DFT results

crystal; symmetry; method; remark; result; experimental value
Hf₂Ti₂P; P3̄m1; r²SCAN; doubtful; c-axis lattice parameter 10.00 angstrom; -
InSnF₅; Immm; mTASK; -; calculated minimum direct band gap 4.615 eV; -
Sr₂CaSbBr₂Cl; P4/mmm; PET-OMAD-S (machine-learned potential); -; volume per atom 34.1 A^3/atom; -
KLu₂FeS₆; R3̄; GGA-PBEsol; -; magnetic moment per atom 0.26 Bohr magnetons per atom; -
CsLiAu₂F₈; Imm2; GGA-PBEsol; -; hole conductivity effective mass (directional harmonic mean) 2.452 m_e; -
Cd₄Zn₂SeS₃Te₂; C2; r²SCAN; without LO-TO splitting; highest-frequency Γ mode without LO–TO splitting 286 cm-1; -
silver indium ditelluride; R3m; GGA-PBEsol; -; volume per atom 33.1 A^3/atom; AgInTe2 (I-42d): volume = 33.02 Å³/atom (diffraction)
Mg₂HgZn₃S₆; P3m1; evGW0@r2SCAN; -; calculated minimum direct band gap 2.264 eV; -